PBE0 predicts that lanthanum(III) molybdate (La2Mo3O12) (No. 113) has a PBE0 band gap of 5.98 eV. Experiment gives La2Mo3O12 (crystalline La2Mo3O12 with isolated MoO4 tetrahedra, C2/c) a band gap of 3.6 eV (powder, diffuse reflectance).
PBE0 predicts that Ba2Mg(BO3)2 (No. 166) has a PBE0 band gap of 7.48 eV.
PBE0 predicts that pyrochlore cadmium pyrotantalate has a PBE0 band gap of 4.36 eV. Measurements on it find a band gap of 3.35 eV.
PBE0 gives Rb4Hf2B7N7F12 (No. 143) a PBE0 band gap of 6.42 eV.
PBE0 gives Na2Th8(CN2)5N8 (R-3m) a PBE0 band gap of 3.60 eV.